| crystal | space group | system | functional | remark | result | experimental value |
|---|---|---|---|---|---|---|
| Zn2NCl | R3m | - | PET-OMat-S+D3(BJ) (machine-learned potential) | - | elastic constant C44 1.66 GPa | - |
| MoTaS4 | P-3m1 | Bi-on-S substitution (site 1 of 4), substituted fraction x = 1/24 | PBE+D3(BJ) | doubtful: the average over energy may be far from the value at the Fermi level itself, and can even change the other way | density of states within about 0.4 eV of the Fermi level 0.260 states/eV per atom | - |
| sodium bismuth disulfide | R-3m | (11-20) surface plane, 4.1-Å-thick slab | HSE06 | - | ionization energy 5.49 eV | - |
| tiemannite (mercury(II) selenide) | - | (110) surface plane, 11.1-Å-thick slab | PBEsol | - | electron affinity 5.08 eV | - |
| GeSi4C | P3m1 | Al substituting for Ge, 1 in 4 | PET-OMAD-S (machine-learned potential) | - | substitution energy 0.30 eV | - |
| cubic SrSnO3 | Pm-3m | - | WC | - | computed band gap 0.90 eV | SrSnO3 (Pnma): band gap 4.1 eV |
| CdZnO2 | Cm | - | PBE | - | lattice constant a 11.39 Å; lattice constant b 3.415 Å; lattice constant c 6.029 Å; density 6.028 g/cm³; mean distance to the nearest neighbour 2.053 Å; β of the conventional cell 99.71 ° | - |
| zinc metasilicate | C2/m | (001) surface plane, 22.1-Å-thick slab | PBEsol | - | electron affinity 4.97 eV | - |
| MoPt2-type Ni2V | - | (110) surface plane, 10.3-Å-thick slab | PBEsol | - | work function 4.95 eV | - |
| AgPS3 | C2/m | - | MACE-MPA-0 (machine-learned potential) | - | volume 24.7 Å³/atom | volume 21.13 Å³/atom (diffraction) |
| Sn2TiS6 | P-3m1 | Sb-on-Sn substitution, substituted fraction x = 1/8 | PET-OMat-S (machine-learned potential) | doubtful: it includes the strain energy of another functional's geometry | substitution energy 0.98 eV | - |
| FeNiGeSi | P21 | (100) surface, 4.5 Å film | PBE+rVV10L | doubtful | electron affinity 4.74 eV | - |
| GaInN2 | P3m1 | Cd-on-Ga substitution (site 3 of 3), substituted fraction x = 1/9 | PBEsol | - | computed gap between filled and empty levels 0.000 eV | - |
| Ga3InO6 | R3 | - | PBEsol | - | energy of formation -1.86 eV/atom | - |
| Al2CS | R3m | - | PBEsol | - | volume 15.3 Å³/atom | - |
| hexagonal-diamond germanium | P6_3/mmc | (11-20) surface plane, film thickness: 8.0 Å, termination: H | PBE | - | ionization energy 4.69 eV | - |
| LaGa2 | - | (11-20) film, about 8 Å thick | PBEsol | - | density of states within about 0.2 eV of the Fermi level 0.833 states/eV per atom | - |
| rhombohedral dibismuth triselenide | - | nanosheet, N = 2 layers | r2SCAN+D3(BJ) | - | computed smallest direct gap 0.737 eV | Bi2Se3 (tetradymite-type layered, R-3m): optical gap 0.52 eV (few layers, film, 6 layers, optical absorption) |
| Sn2GeSi3N8 | Pm | neutral Ge-on-Si antisite (site 2 of 3), 28-site supercell | PBEsol | - | mean outward shift of the defect site's first shell of neighbours 0.083 Å; largest shift of a host atom 0.100 Å | - |
| Ag4Ga4S6TeSe | P1 | - | PBEsol+D3(BJ) | - | mean electron mass 0.10 m_e | - |
| Sc2GaInO6 | Cm | - | PBE | - | mean distance from Sc to its 4 nearest neighbours 2.041 Å | - |
| TaZrC2 | P4/mmm | (110) surface plane, 6.9-Å-thick slab | PBE | - | mean distance to the nearest neighbour 2.234 Å; distance between the film's outermost nuclei 4.668 Å; shortest distance between two atoms 2.100 Å | - |
| layered MoLiO2 | R-3m | (11-20) surface plane, 5.5-Å-thick slab | PBE | - | electron affinity 2.97 eV | - |
| Al5Mg2 | I4/mmm | - | PBEsol | - | density of states within about 0.4 eV of the Fermi level 0.376 states/eV per atom | - |